Compound, Symmetry, Case, Functional, Remark, Result, experimental value
alpha-PbO2-type titanium dioxide, -, -, PBE, -, lattice constant a 4.583 Å; lattice constant b 5.575 Å; lattice constant c 4.931 Å; density 4.211 g/cm³; mean distance to the nearest neighbour 1.880 Å, "a = 4.531, b = 5.501, c = 4.906 Å (powder, on the paper's own axes), density 4.33 g/cm³ (columbite TiO2-II)"
hexagonal V6TbGe6, P6/mmm, -, PBE, -, lattice constant a 5.259 Å; lattice constant c 8.478 Å, -
hexagonal GaScO3, P63/mmc, -2% uniaxial strain along [0001], PBEsol, -, lattice constant a 3.311 Å; lattice constant c 11.50 Å; density 4.949 g/cm³; mean distance to the nearest neighbour 1.961 Å; shortest distance from Sc to its first shell of neighbours 2.135 Å; longest distance from Sc to its first shell of neighbours 2.135 Å, -
HfZr2NbO8, P-4m2, -3% biaxial strain in the (110) plane, PBEsol, -, lattice constant a 3.539 Å; lattice constant c 9.915 Å; density 7.790 g/cm³; mean distance to the nearest neighbour 2.063 Å; shortest distance from Zr to its first shell of neighbours 2.072 Å; longest distance from Zr to its first shell of neighbours 2.074 Å, -
Ti2NbN3, C2/m, C2/m order with 50% unlike pairs, LDA, -, lattice constant a 15.58 Å; lattice constant b 2.999 Å; lattice constant c 5.197 Å; density 6.685 g/cm³; mean distance to the nearest neighbour 2.098 Å; β of the conventional cell 109.4 °, -
monoclinic NiCoRu2Si8, Cm, +1% uniaxial strain along [010], PBEsol, -, lattice constant a 12.43 Å; lattice constant b 3.801 Å; lattice constant c 6.948 Å; density 5.531 g/cm³; mean distance to the nearest neighbour 2.313 Å; shortest distance from Si to its first shell of neighbours 2.255 Å, -
monoclinic Sb4SSe2Te3, Cm, +1% biaxial strain in the (001) plane, PBE+D3(BJ), -, lattice constant a 19.58 Å; lattice constant b 4.163 Å; lattice constant c 7.096 Å; density 6.140 g/cm³; mean distance to the nearest neighbour 2.903 Å; shortest distance from Se to its first shell of neighbours 2.784 Å, -
YSc2InN4, P4/mmm, -, PBEsol, -, lattice constant a 4.628 Å; lattice constant c 4.637 Å; density 5.846 g/cm³; mean distance to the nearest neighbour 2.314 Å, -
hexagonal Ga6Co6Mg, P6/mmm, -, PBE, -, lattice constant a 4.989 Å; lattice constant c 8.096 Å, -
rhombohedral In2SeS, R3m, -, PBE+D3(BJ), -, lattice constant a 3.960 Å; lattice constant c 24.53 Å; density 5.095 g/cm³; mean distance to the nearest neighbour 2.598 Å; shortest distance from In to its first shell of neighbours 2.555 Å; longest distance from In to its first shell of neighbours 2.794 Å, -
cubic Sn4Co3MgO12, Im-3, -, PBE+U, -, lattice constant a 7.782 Å, -
CuGeSb2S5, P3m1, +1% biaxial strain in the (0001) plane, rev-vdW-DF2, -, lattice constant a 3.833 Å; lattice constant c 14.78 Å; density 4.769 g/cm³; mean distance to the nearest neighbour 2.624 Å; shortest distance from S to its first shell of neighbours 2.512 Å; longest distance from S to its first shell of neighbours 2.882 Å, -
tetragonal TiZrS4, P-4m2, at 4 GPa, LDA, -, lattice constant a 4.200 Å; lattice constant c 6.053 Å; density 4.158 g/cm³; mean distance to the nearest neighbour 2.442 Å; shortest distance from Ti to its first shell of neighbours 2.405 Å; longest distance from Ti to its first shell of neighbours 2.405 Å, -
rhombohedral B5P3As2, R3m, +2% biaxial strain in the (0001) plane, r2SCAN, -, lattice constant a 3.343 Å; lattice constant c 40.01 Å; density 3.819 g/cm³; mean distance to the nearest neighbour 1.995 Å; shortest distance from P to its first shell of neighbours 1.951 Å; longest distance from P to its first shell of neighbours 2.032 Å, -
hexagonal NbTaN2, P-6, +3% biaxial strain in the (0001) plane, PBEsol, -, lattice constant a 5.339 Å; lattice constant c 5.711 Å; density 10.67 g/cm³; mean distance to the nearest neighbour 2.108 Å; shortest distance from N to its first shell of neighbours 2.070 Å; longest distance from N to its first shell of neighbours 2.193 Å, -
trigonal Mg4GeSiO8, P3m1, -, PBEsol, -, lattice constant a 5.968 Å; lattice constant c 4.871 Å; density 3.602 g/cm³; mean distance to the nearest neighbour 1.808 Å; shortest distance from Ge to its first shell of neighbours 1.729 Å; longest distance from Ge to its first shell of neighbours 1.789 Å, -
VSeO4, P21/c, spins ferromagnetic, r2SCAN, doubtful, lattice constant a 3.970 Å; mean distance to the nearest neighbour 1.680 Å, "VSeO4 (P21/c): a = 4.017, b = 9.788, c = 8.001 Å (on the paper's own axes)"
tetragonal Mo2LaNaO8, I-4, at 4 GPa, PBEsol, -, lattice constant a 5.243 Å; lattice constant c 11.26 Å; density 5.168 g/cm³; mean distance to the nearest neighbour 1.886 Å; mean distance from the Na site to its 8 nearest neighbours 2.463 Å, "Mo2LaNaO8 (scheelite, I41/a) at ambient pressure: density 4.79 g/cm³ (single crystal)"
orthorhombic NiCoGeSi, Pmn21, -1.5% uniaxial strain along [100], PBE, -, lattice constant a 3.203 Å; lattice constant b 5.357 Å; lattice constant c 5.903 Å; density 7.159 g/cm³; mean distance to the nearest neighbour 2.307 Å; shortest distance from Si to its first shell of neighbours 2.261 Å, -
orthorhombic AlBN2, Pmm2, at 3 GPa, r2SCAN+rVV10, -, lattice constant a 2.739 Å; lattice constant b 5.912 Å; lattice constant c 4.983 Å; density 2.708 g/cm³; mean distance to the nearest neighbour 1.529 Å; shortest distance from N to its first shell of neighbours 1.405 Å, -
Ni8Ge3Si5, Pm, -2.25% biaxial strain in the (001) plane, PBEsol, -, lattice constant a 5.105 Å; lattice constant b 3.281 Å; lattice constant c 11.50 Å; density 7.138 g/cm³; mean distance to the nearest neighbour 2.270 Å; shortest distance from Si to its first shell of neighbours 2.248 Å, -
Ba3ZrTi2O9, P4mm, at 10 GPa, PBEsol, -, lattice constant a 3.989 Å; lattice constant c 11.88 Å; density 6.528 g/cm³; mean distance to the nearest neighbour 2.123 Å; shortest distance from O to its first shell of neighbours 1.909 Å; longest distance from O to its first shell of neighbours 2.095 Å, -
Au2AsPO8, C2, -, PBE, -, lattice constant a 7.879 Å; lattice constant b 6.258 Å; lattice constant c 7.830 Å; density 5.457 g/cm³; mean distance to the nearest neighbour 1.706 Å; β of the conventional cell 98.22 °, -
GaAlNAs, P3m1, +1.6% biaxial strain in the (0001) plane, PBEsol, -, lattice constant a 3.577 Å; lattice constant c 5.931 Å; density 4.691 g/cm³; mean distance to the nearest neighbour 2.093 Å; shortest distance from Ga to its first shell of neighbours 1.968 Å; longest distance from Ga to its first shell of neighbours 1.968 Å, -
rhombohedral Ge5SSe4, R-3m, -, PBEsol, -, lattice constant a 3.902 Å; lattice constant c 47.76 Å; density 5.624 g/cm³; mean distance to the nearest neighbour 2.751 Å, -
GeNb3C3Sn, P3m1, -, rVV10, -, lattice constant a 3.389 Å; lattice constant c 14.28 Å; density 5.916 g/cm³; mean distance to the nearest neighbour 2.203 Å, -
2H delafossite copper aluminum oxide, -, -2% biaxial strain in the (0001) plane, PBEsol, -, lattice constant a 2.792 Å; lattice constant c 11.36 Å; density 5.303 g/cm³; mean distance to the nearest neighbour 1.865 Å; shortest distance from Cu to its first shell of neighbours 1.858 Å; longest distance from Cu to its first shell of neighbours 1.858 Å, "unstrained CuAlO2 (delafossite, 2H, P63/mmc): a = 2.863, c = 11.314 Å; unstrained CuAlO2 (rhombohedral, R-3m): density 5.104 g/cm³ (X-ray)"
orthorhombic Mo6W, Fmmm, -, PBEsol, -, lattice constant a 3.132 Å; lattice constant b 4.433 Å; lattice constant c 31.06 Å; density 11.70 g/cm³; mean distance to the nearest neighbour 2.712 Å; shortest distance from Mo to its first shell of neighbours 2.711 Å, -
orthorhombic CuCeCaO4, Aem2, +1% biaxial strain in the (001) plane, LDA, -, lattice constant a 5.518 Å; lattice constant b 5.141 Å; lattice constant c 11.90 Å; density 6.056 g/cm³; mean distance to the nearest neighbour 2.036 Å; shortest distance from Ca to its first shell of neighbours 2.202 Å, -
rhombohedral PbSnGe2, R3m, +1% uniaxial strain along [0001], PBE, -, lattice constant a 4.457 Å; lattice constant c 22.10 Å; density 6.174 g/cm³; mean distance to the nearest neighbour 2.720 Å; shortest distance from Pb to its first shell of neighbours 2.756 Å; longest distance from Pb to its first shell of neighbours 2.792 Å, -
orthorhombic SbNbO4, Cmmm, at 4 GPa, PBEsol, -, lattice constant a 6.969 Å; lattice constant b 7.052 Å; lattice constant c 3.166 Å; density 5.948 g/cm³; mean distance to the nearest neighbour 2.016 Å; shortest distance from Nb to its first shell of neighbours 1.937 Å, "SbNbO4 (stibiocolumbite, Pna21) at ambient pressure: density 5.68 g/cm³ (calculated from unit cell, X-ray)"
hexagonal NbTaC2, P-6, -2.4% biaxial strain in the (0001) plane, PBEsol, -, lattice constant a 5.122 Å, -